DFT results

ZrNiAs (Cmcm); r²SCAN+D3(BJ); density: 7.496 g/cm³; mean distance to the nearest neighbour: 2.390 Å; lattice constant a: 3.614 Å; lattice constant b: 14.02 Å; lattice constant c: 3.933 Å; mean distance from the As site to its first shell of neighbours: 2.220 Å
Zr3O (R-3c); r²SCAN; volume: 18.0 Å³ per atom [experiment: volume 17.83 Å³/atom (diffraction)]